Within SevenNet-l3i5 (machine-learned potential), NaSbO3 [Pm-3m] is found to have a V/N of 12.4 A^3/atom. As measured, NaSbO3 (R-3) has a volume of 12.92 Å³/atom (diffraction).
HfZr [C2/m, monoclinic] was studied in PET-OMAD-S (machine-learned potential), where its V/N equals 22.1 A^3/atom.
In4SbP3 [P-43m] was studied in DFT (LDA), where its V/N equals 26.9 A^3/atom.
Within DFT-PBEsol, KLi3 [Fm-3m, cubic] is found to have a V/N of 32.0 A^3/atom.
Within DFT-PBEsol, SiTa2 [I4/mcm, tetragonal] is found to have a V/N of 15.8 A^3/atom.
Pt3S2Te4 [R3, rhombohedral] was studied in PET-OMat-S (machine-learned potential), where its V/N equals 23.9 A^3/atom.
Within PET-MAD-S 1.6 (machine-learned potential), anti-CdI2-type CTa2 is found to have a V/N of 13.8 A^3/atom. When it is measured, the volume is 13.77 Å³/atom (293 K, diffraction).
AgGdS2 [R3m, rhombohedral] was studied in MACE-MPA-0 (machine-learned potential), where its V/N equals 26.6 A^3/atom. Experiment gives AgGdS2 (P21) a volume of 22.65 Å³/atom (diffraction).
CdHgTe2 [P-4m2] was studied in PET-MAD-S 1.6 (machine-learned potential), where its V/N equals 35.4 A^3/atom.
Within PBE+D3(BJ), Bi2Te2Se [R-3m] is found to have a V/N of 31.7 A^3/atom.
Within rev-vdW-DF2, Br6PbZr [P312, trigonal] is found to have a V/N of 34.5 A^3/atom.
Within DFT-PBE, rock-salt GaP [Fm-3m] is found to have a V/N of 17.2 A^3/atom. Measurements on GaP (F-43m) find a volume of 20.24 Å³/atom (diffraction).